Simulation summary

Within r2SCAN with independent particles and HSE06's gap, at 589 nm, calcium metatantalate (Pnma) (on the r2SCAN structure) is found to have a refractive index of 2.12 and a birefringence of 0.0937. Within PBE0, cubic spinel zinc gallium oxide (remark: of the electrons alone, at long wavelengths) is found to have a refractive index of 1.91 and a birefringence of 0.000. In the lab, it shows a refractive index of 1.948 (spinel, single crystal, at 600 nm, ellipsometry). tetragonal barium molybdate(VI) (on the r2SCAN structure) was studied in r2SCAN with independent particles and HSE06's gap, at 589 nm, where its refractive index equals 1.98 and its birefringence equals 0.0324. BaGa2Ge2O8 (P21/c) was studied in LDA (remark: of the electrons alone, at long wavelengths), where its refractive index equals 1.76 and its birefringence equals 0.0248. rock-salt RbF (Fm-3m) (on the r2SCAN structure) was studied in r2SCAN with independent particles and G0W0's gap, at long wavelengths, where its refractive index equals 1.39 and its birefringence equals 0.000. As measured, it has a refractive index of 1.398 (NaCl type, at 589 nm, 291 K). Within r2SCAN0, yttrium monoaluminate perovskite (remark: of the electrons alone, at long wavelengths) is found to have a refractive index of 1.89 and a birefringence of 0.0236. In the lab, it shows a refractive index of 1.95 (single crystal, at 370 nm, Ce-activated) and a size of the birefringence of 0.017 (single crystal, at 589 nm). table salt was studied in r2SCAN0 (remark: of the electrons alone, at long wavelengths), where its refractive index equals 1.53 and its birefringence equals 0.000. In experiments on it, the refractive index is 1.5443 (visible light). Within r2SCANh, scheelite strontium tungsten oxide (remark: of the electrons alone, at long wavelengths) is found to have a refractive index of 1.80 and a birefringence of 0.00792. In experiments on it, the refractive index is 1.8618 (at 589 nm, in the basal plane). spinel disodium tungstate was studied in revPBE+D3 (remark: of the electrons alone, at long wavelengths), where its refractive index equals 1.67 and its birefringence equals 0.000. Experiment gives it a refractive index of 1.679 (powder, at 589 nm, grain immersion). Within RPBE, distorted inverse spinel lithium copper vanadate (remark: it relaxed far from the starting structure; of the electrons alone, at long wavelengths) is found to have a refractive index of 2.26 and a birefringence of 0.506. Within PBE, rock-salt strontium sulphide (remark: of the electrons alone, at long wavelengths) is found to have a refractive index of 2.15 and a birefringence of 0.000. As measured, it has a refractive index of 2.11 (at 590 nm). Within r2SCAN+D3, NbTbBa2O6 (I4/m) (remark: of the electrons alone, at long wavelengths) is found to have a refractive index of 2.11 and a birefringence of 0.0150.